Computed values

PET-MAD-S 1.6 (machine-learned potential) gives tetragonal GaCsF4 (No. 119) an average volume per atom of 19.8 Å³ per atom.
PW91 predicts that trigonal SnLi2F6 (No. 162) (+1% uniaxial strain along [11-20]) has an average volume per atom of 11.6 Å³ per atom.
DFT (LDA) gives orthorhombic ordered In0.4Ga0.4Al0.2As (No. 44) (+3.6% biaxial strain in the (001) plane) an average volume per atom of 25.1 Å³ per atom.
GFN1-xTB (tight binding) gives rhombohedral ordered Si0.5Ge0.4Sn0.1 (No. 160) (at 1 GPa) an average volume per atom of 23.4 Å³ per atom.
Measurements on HgF2 (Fm-3m) find a volume of 14.17 Å³/atom (diffraction). DFT (LDA) gives tetragonal HgF2 (No. 136) (remark: doubtful: it relaxed to a cell whose proportions differ from the given one's by over 8%) an average volume per atom of 15.8 Å³ per atom.
Measurements on GeO2 (P42/mnm) find a volume of 9.23 Å³/atom (diffraction). DFT-r2SCAN gives argutite (GeO2) an average volume per atom of 9.3 Å³ per atom.
Stillinger-Weber (force field) gives trigonal Zn2CdS2Se (No. 156) (+1.2% biaxial strain in the (0001) plane) an average volume per atom of 22.6 Å³ per atom.
MACE-MPA-0 (machine-learned potential) gives tetragonal SnNbSr2O6 (No. 123) an average volume per atom of 13.8 Å³ per atom.
As measured, Ag3Sb (Pmm2) has a volume of 18.93 Å³/atom (diffraction). SevenNet-l3i5 (machine-learned potential) gives dyscrasite (Ag3Sb) (No. 25) an average volume per atom of 20.3 Å³ per atom.
DFT-PBE predicts that tetragonal AlIn2P2Sb (No. 107) has an average volume per atom of 23.7 Å³ per atom.
SevenNet-0 (machine-learned potential) predicts that In2GaP3 (I-4m2) has an average volume per atom of 24.4 Å³ per atom.
DFT-PBEsol predicts that rhombohedral MoTi2ZrN4 (No. 160) (+1.2% biaxial strain in the (10-10) plane) has an average volume per atom of 10.2 Å³ per atom.
PET-MAD-S 1.6 (machine-learned potential) predicts that hexagonal Cd2MgS3 (No. 186) (-1% biaxial strain in the (10-10) plane) has an average volume per atom of 24.3 Å³ per atom.
SevenNet-0 (machine-learned potential) predicts that tetragonal NiFeLi2O4 (No. 119) (-0.8% biaxial strain in the (110) plane) has an average volume per atom of 8.9 Å³ per atom.
Experiment gives TaKO3 (Pm-3m) a volume of 12.69 Å³/atom (298 K, diffraction). DFT-PBE gives cubic TaKO3 an average volume per atom of 13.1 Å³ per atom.
LAK predicts that Li4SrP2 (R-3m) has an average volume per atom of 17.9 Å³ per atom.